Simulation summary

Compound & Space group & measured & Theory & Atomic volume [Å³ per atom] \\
\hline
orthorhombic PtAl$_{5}$Th$_{2}$ & Amm2 & - & DFT-PBEsol & 20.4 \\
tetragonal ordered Sr$_{0.5}$Ca$_{0.5}$HfO$_{3}$ & I$\bar{4}$2m & - & DFT-PBE & 13.5 \\
Li2TaNbO6 & R3 & - & DFT-r2SCAN & 10.5 \\
YCoO3 & R-3c & - & PET-OMAD-S (machine-learned potential) & 9.9 \\
InAl2N2As & P3m1 & - & r²SCAN+D3(BJ) & 15.7 \\
trigonal Cd$_{3}$ZnMg$_{2}$SSe$_{5}$ & P3m1 & - & r²SCAN+rVV10 & 26.0 \\
wurtzite InSb & - & InSb (F-43m): volume = 33.85 Å³/atom (diffraction) & DFT-PBE & 36.5 \\
Pb2HfSnO6 & Pmm2 & - & MACE-MPA-0 (machine-learned potential) & 14.4 \\
monoclinic SnCdO$_{3}$ & C2/m & - & SevenNet-0 (machine-learned potential) & 14.2 \\
Cd3HgSe2S2 & Pm & - & PET-MAD-S 1.6+D3(BJ) (machine-learned potential) & 26.8 \\
monoclinic GaInS$_{3}$ & C2/m & - & DFT-PBEsol & 21.6 \\
monoclinic ZrO$_{2}$ & P2$_{1}$/c & volume = 11.70 Å³/atom (diffraction) & rigid-ion Morse (force field) & 11.8 \\